First-principles data

- Na₂Ge₃P₃ (P1̄), Na-site Ca (12-fold site), substituted fraction x = 1/8: HSE06 hybrid DFT (remark: doubtful: the cell isn't fully relaxed) ΔE_sub -0.08 eV
- Pt2PdTe6, (11-20) film, about 10 Å thick ({10-10} on the underlying hexagonal axes), with Se for the outermost Te: v2-sregTM density of states within about 0.2 eV of the Fermi energy 0.467 states/eV per atom
- FeNi₅(1 1 0) (Pmmm), film thickness 8.0 Å: GGA-PBEsol density of states within about 0.2 eV of the Fermi energy 1.248 states/eV per atom, DOS spin polarization near EF -77.43 %, maximum atom-resolved spin moment 2.864 Bohr magnetons
- CrSbS₃ (chromium antimony trisulfide) (Pnma), (0 0 1) slab, film thickness 12.5 Å: HSE06 hybrid DFT electron affinity (EA) 4.09 eV
- kesterite Cu₂ZnGeTe₄, Cu-site In (site 1 of 2), substituted fraction x = 1/10: r2SCAN meta-GGA ΔE_sub 0.56 eV
- TiNbWAl (P4mm): PET-OMat-S (machine-learned potential) elastic tensor component C44 80.45 GPa, νH 0.294, isotropic aggregate VP 5.431 km/s, transverse wave speed cT in a polycrystalline solid 2.931 km/s, Debye temperature from elastic wave velocities 381.1 K
- Rb₂Zn₂OS₂ (C2/m): r2SCAN meta-GGA computed width of the largest electronic gap close to EF 2.885 eV, computed gap between the highest occupied and lowest unoccupied levels 2.885 eV
- YSc₂In₂N₅ (I4/mmm): GGA-PBEsol bulk modulus 183 GPa
- GeSiCSn (Pmc2₁), Sn-site Bi, substituted fraction x = 1/8: GGA-PBEsol density of states within about 0.4 eV of the Fermi energy 0.135 states/eV per atom
- Ba₃Au(1 1 0) (Cmcm), film thickness 4.2 Å: GGA-PBEsol surface energy per unit area 0.42 J m⁻²
- TiTaNi₂Si₂ (Amm2), neutral missing Si atom (10-fold site), supercell size: 24 atoms: r2SCAN meta-GGA density of states within about 0.4 eV of the Fermi energy 0.606 states/eV per atom
- Ba₂AuSb, slab cut parallel to the (110) plane, about 12 Å thick, orientation given in the ordered crystal's axes, with arsenic in place of the outermost antimony: GGA-PBEsol computed E_gap 0.48 eV
- Al3B2P5 (R3m), neutral B vacancy (site 2 of 2), 30-atom cell: vdW-DF-C09 (remark: doubtful: the moment doesn't fit the electron count, so bands are partly filled on this k-mesh) computed width of the largest electronic gap close to EF 0.429 eV, computed gap between the highest occupied and lowest unoccupied levels 0.000 eV
- Zr₂Ti₂VN₅ (I4mm): GGA-PBEsol density of states within about 0.4 eV of the Fermi energy 0.515 states/eV per atom
- RbGeSbBr₆ (P312), neutral Rb self-interstitial, 27-atom host supercell, chemical potentials taken from the elemental phases: SevenNet-0 (machine-learned potential) (remark: doubtful: the cell's symmetry or starting geometry may have kept it from a lower structure) energy of formation -2.28 eV
- Ta₃In (Pm3̄n), neutral antisite Ta on the In sublattice, 32-atom host supercell, Ta-rich regime: rev-vdW-DF2 (remark: doubtful: it includes the strain energy of another functional's geometry) energy of formation -0.82 eV
- AgCu₃ (P4/mmm), neutral missing Cu atom (next to 12 Cu), 32-atom host supercell, Cu-rich regime: DFT-LDA (remark: doubtful: it includes the strain energy of another functional's geometry) energy of formation 1.67 eV
- LuWO₄ (P2/c): r2SCAN meta-GGA a 5.048 Å, b 5.503 Å, lattice parameter c 5.142 Å, density 9.925 g/cm³, average nearest-neighbor distance ⟨dNN⟩ 1.955 Å, conventional unit cell angle β 97.91 degrees
- Au4Ag3Sn2 (C2/m): MACE-MPA-0 (machine-learned potential) bulk modulus 82 GPa
- Ta₃Mo(0 0 1) (P2₁/m), film thickness 11.0 Å: rev-vdW-DF2 work function 4.25 eV
- IrGe (Pnma): r2SCAN+D3(BJ) computed E_gap 0.00 eV; vs measured: band gap = 0 eV (B13, MnP type, a metal, no gap)
- Sr2Al7Si (P-4m2), neutral Sr interstitial, 40-atom cell: r2SCAN meta-GGA density of states within about 0.4 eV of the Fermi energy 0.307 states/eV per atom
- MnAu₂Sn₆(0 0 1) (Immm), film thickness 14.3 Å: optB86b-vdW work function 4.54 eV
- Ti₂Ni (I4/mcm): SevenNet-0 (machine-learned potential) formation energy -0.38 eV/atom; vs measured: Ti2Ni (Fd-3m): formation enthalpy = -75.9 kJ/mol, or -0.2622 eV/atom (solution calorimetry in liquid Al)
- Nb₃W₄Mo₄, slab cut parallel to the (100) plane, about 14 Å thick, orientation given in the ordered crystal's axes, with cobalt in place of the outermost tungsten: r2SCAN meta-GGA density of states within about 0.2 eV of the Fermi energy 0.695 states/eV per atom, DOS spin polarization near EF -7.44 %, maximum atom-resolved spin moment 1.951 Bohr magnetons
- ordered Zn₀.₇₅Cd₀.₂₅S₀.₂₅Se₀.₂₅Te₀.₅ (Amm2): GGA-PBEsol harmonic average of the effective mass of holes over crystal directions 0.190 mₑ, Cd₄SSeTe₂–Zn₄SSeTe₂ mixing energy (Amm2 endmembers as reference) 5.486 meV/atom
- CoCu(101̄1) (R3̄m), film thickness 4.3 Å: r2SCAN meta-GGA density of states within about 0.2 eV of the Fermi energy 0.710 states/eV per atom, DOS spin polarization near EF -58.09 %, maximum atom-resolved spin moment 1.992 Bohr magnetons
- ScSe2, (001) film, about 10 Å thick, with S for the outermost Se: HSEsol electron affinity (EA) 4.23 eV
- TiPtPdAu (I-4m2), (100) surface, 3.9 Å film: mBEEF work function 5.19 eV
- Ta3B2 (P4/mbm), (101) surface, 8.7 Å film: PET-OMat-S (machine-learned potential) surface energy per unit area 3.47 J m⁻²
- Hf₂Al(1 0 0) (I4/mcm), film thickness 6.8 Å: GGA-PBEsol work function 3.58 eV
- ZrGa₂Al₃, slab cut parallel to the (001) plane, about 12 Å thick, orientation given in the ordered crystal's axes, with zinc in place of the outermost aluminum: HSE06 hybrid DFT density of states within about 0.2 eV of the Fermi energy 0.287 states/eV per atom